Simulation summary

ScGaN2 (R-3m), +1% biaxial strain in the (0001) plane
functional: GW (G0W0 from PBE)
computed E<sub>gap</sub>: 2.58 eV

ZrV5CN5 (P3m1)
functional: r2SCAN meta-GGA
crystal density: 6.455 g cm⁻³
average distance from each atom to its closest neighbor: 2.067 Å
lattice constant a: 2.848 Å
cell parameter along the c axis: 15.67 Å
V-site bond length averaged over the 6 nearest neighbours: 2.072 Å

ordered Sc<sub>0.5</sub>In<sub>0.5</sub>N (P3m1, trigonal), keeping the ScGaN<sub>2</sub> lattice
functional: DFT (PBE)
static dielectric constant ε<sub>0</sub>: 11.2

PbPtF<sub>6</sub> (R-3m, rhombohedral)
functional: DFT (PBE)
volume per atom: 14.6 Å^3/atom

Mg<sub>2</sub>HgZnO<sub>4</sub> (P4mm, tetragonal)
functional: SevenNet-l3i5 (machine-learned potential)
bulk modulus K: 111 GPa

HfSSe (P3m1, trigonal)
functional: rev-vdW-DF2
harmonic mean of the directional hole effective masses: 0.286 m_e
Hill shear modulus: 25.80 GPa
isotropic Young's modulus in the Voigt–Reuss–Hill (VRH) scheme: 62.61 GPa
elastic stiffness constant C<sub>11</sub>: 130.3 GPa
elastic stiffness constant C<sub>12</sub>: 25.52 GPa

Ga<sub>2</sub>AlAs<sub>3</sub> (P-4m2, tetragonal), P-4m2 atomic arrangement with 22% mixed pairs
functional: MACE-MPA-0+D3(BJ) (machine-learned potential)
volume per atom: 22.8 Å^3/atom

ordered NbAs<sub>0.25</sub>P<sub>0.75</sub> (Pmm2, orthorhombic), +0.75% [010] uniaxial strain
functional: DFT (PBEsol)
remark: doubtful
average DOS within approximately ±0.2 eV of the Fermi level: 0.133 states/eV per atom

Co<sub>3</sub>Si (P6<sub>3</sub>/mmc, hexagonal), FM state
functional: DFT (PBE)
average DOS within approximately ±0.2 eV of the Fermi level: 1.139 states/eV per atom
maximum atom-resolved spin moment: 0.000 μB

rock-salt lithium iodide, -1% isotropic strain within the (001) plane
functional: MACE-MPA-0+D3(BJ) (machine-learned potential)
energy relative to the unstrained structure: 0.779 meV atom⁻¹
avg. in-plane stress (+ = tension): -0.504 GPa

Zr2Pt3S2Se8 (P-3m1)
functional: GFN1-xTB (tight binding)
remark: doubtful: it relaxed to a cell whose proportions differ from the given one's by over 8%
average DOS within approximately ±0.4 eV of the Fermi level: 0.554 states/eV per atom

ordered Si<sub>0.0625</sub>Ge<sub>0.9375</sub> (P3m1, trigonal), -1% isotropic strain within the (0001) plane
functional: DFT (PBEsol)
remark: doubtful: the gap is so narrow that the bands may be crossed or inverted
computed E<sub>gap</sub>: 0.08 eV

ordered Ga<sub>0.5</sub>Al<sub>0.5</sub>Sb (Cm, monoclinic)
functional: PET-MAD-S 1.6 (machine-learned potential)
bulk modulus K: 50 GPa

AlB<sub>3</sub>N<sub>4</sub> (Pmm2, orthorhombic)
functional: r2SCAN+D4
computed E<sub>gap</sub>: 3.05 eV

KScRu2O6 (I-42m)
functional: SevenNet-l3i5 (machine-learned potential)
remark: without LO-TO splitting
top zone-centre optical mode: 654 1/cm

In<sub>10</sub>GaSn (C2, monoclinic), biaxially strained by +2.4% in the (001) plane, cell otherwise fixed
functional: DFT (PBE)
average DOS within approximately ±0.4 eV of the Fermi level: 0.493 states/eV per atom
avg. in-plane stress (+ = tension): 1.644 GPa

Ag<sub>4</sub>In (P-6m2, hexagonal), biaxially strained by +3.6% in the (0001) plane, cell otherwise fixed
functional: DFT (PBEsol)
average DOS within approximately ±0.2 eV of the Fermi level: 0.266 states/eV per atom
energy relative to the unstrained structure: 26.43 meV atom⁻¹
avg. in-plane stress (+ = tension): 6.000 GPa

potassium cadmium trichloride (KCdCl<sub>3</sub>) (Pm-3m, cubic)
functional: DFT (PBE)
Hill shear modulus: 12.64 GPa
isotropic Young's modulus in the Voigt–Reuss–Hill (VRH) scheme: 33.41 GPa
elastic stiffness constant C<sub>11</sub>: 56.11 GPa
elastic stiffness constant C<sub>12</sub>: 18.78 GPa
elastic stiffness constant C<sub>44</sub>: 9.69 GPa

Pd<sub>4</sub>S<sub>5</sub>F<sub>3</sub> (Imm2, orthorhombic)
functional: DFT (PBEsol)
average DOS within approximately ±0.4 eV of the Fermi level: 0.537 states/eV per atom

NaCl-type sodium hydride, -1.2% [001] uniaxial strain
functional: PET-OMat-S (machine-learned potential)
volume per atom: 14.0 Å^3/atom
measured: unstrained NaH (Fm-3m): volume = 14.53 Å³/atom (diffraction)

cesium fluoride (CsF), freestanding sheet, keeping the TlF lattice
functional: r2SCAN meta-GGA
remark: doubtful
electron band mass: 0.96 m_e

B<sub>2</sub>NP (P-6m2, hexagonal)
functional: DFT-LDA
electron band mass: 0.27 m_e

Cd2Mg2SSeTe2 (Pmm2, No. 25)
functional: DFT (PBE)
computed E<sub>g</sub>^dir: 1.076 eV

PtPd<sub>3</sub>Si<sub>4</sub> (Pm, monoclinic), +1.2% isotropic strain within the (010) plane
functional: r2SCAN meta-GGA
average DOS within approximately ±0.2 eV of the Fermi level: 0.249 states/eV per atom
energy relative to the unstrained structure: 2.886 meV atom⁻¹
avg. in-plane stress (+ = tension): 2.417 GPa